Simulation summary

DFT-r2SCAN predicts that KNaH2S2 (Pm) (-1% biaxial strain in the (001) plane) has an elastic strain energy of 0.477 meV per atom and an average of the two in-plane principal stresses (tension taken as positive) of -0.395 GPa.

PBE+U gives hexagonal Mn₂Zn₂Ga₂O₇ (P6₃/mmc) a ΔEf of -2.0 eV/atom.

DFT-PBEsol predicts that a 2D sheet of FeCoO₄ has a magnetic moment of 0.5 μB per atom.

r2SCAN+rVV10 predicts that Cd3Bi2S2Cl8 (C2/m) has a theoretical smallest direct gap of 3.071 eV.

MACE-MPA-0 (machine-learned potential) gives trigonal PdNiAu₂Sn₄ (P-3m1) a min. optical phonon freq. at Γ (imag. as negative) of 50.49 1/cm.

MS2 gives rock-salt VC (Fm-3m) (cell parameters taken from VN) an electronic density of states near the Fermi level (within about 0.2 eV) of 0.522 states/eV per atom and a mean carrier speed at the Fermi energy of 5.007 10⁵ m/s.

DFT-PBE predicts that Cu3AsS4 (Pmn21) (+1% biaxial strain in the (001) plane) has an a-axis lattice constant of 7.558 Å, a b-axis lattice constant of 6.561 Å, a c-axis lattice parameter of 6.168 Å, a theoretical density of 4.276 g/cm^3, a mean nearest-neighbour distance of 2.301 Å and a shortest Cu nearest-neighbour distance of 2.303 Å. Measurements on Cu3AsS4 (Pmn21) find a = 7.413, b = 6.44, c = 6.158 Å (diffraction, on the paper's own axes). Measurements on unstrained Cu3AsS4 (enargite, Pmn21) find a density of 4.4 g/cm³ (specific gravity).

DFT-PBEsol predicts that BaCuF4 (Cmc21) has an a-axis lattice constant of 4.346 Å, a b-axis lattice constant of 13.95 Å, a c-axis lattice parameter of 5.579 Å, a theoretical density of 5.437 g/cm^3 and a mean nearest-neighbour distance of 2.089 Å. Measurements on BaCuF4 (Cmc21) find a = 4.476, b = 13.972, c = 5.551 Å (diffraction, on the paper's own axes).

optB88-vdW predicts that t-ZrO₂ has a mean atomic volume of 12 Å^3/atom. When it is measured, the volume is 11.13 Å³/atom (diffraction).

DFT-r2SCAN predicts that monoclinic Cd₃GeO₄ (Cm) (remark: doubtful: it includes the strain energy of another functional's geometry) has a ΔEf of -1.2 eV/atom.

MACE-MPA-0 (machine-learned potential) gives anatase HfO2 (I41/amd) a ΔE relative to Pca21 of -19.95 meV per atom.

DFT-PBEsol gives rock-salt SnTe (Fm-3m) (at 6 GPa) a mean atomic volume of 28 Å^3/atom. When SnTe (Fm-3m) at ambient pressure is measured, the volume is 31.45 Å³/atom (diffraction).

TPSS gives HfTiNbN3 (P-3m1) (+3% uniaxial strain along [0001]) an electronic density of states near the Fermi level (within about 0.4 eV) of 0.401 states/eV per atom.

revTPSS gives orthorhombic PtSb₄ (Ccce) an electronic density of states near the Fermi level (within about 0.4 eV) of 0.550 states/eV per atom.

MACE-MPA-0 (machine-learned potential) gives cubic Hf₃TaC₄ (Pm-3m) a min. optical phonon freq. at Γ (imag. as negative) of 130.3 1/cm.

DFT (LDA) predicts that MgZn2O3 (P3m1) has a mean atomic volume of 11 Å^3/atom.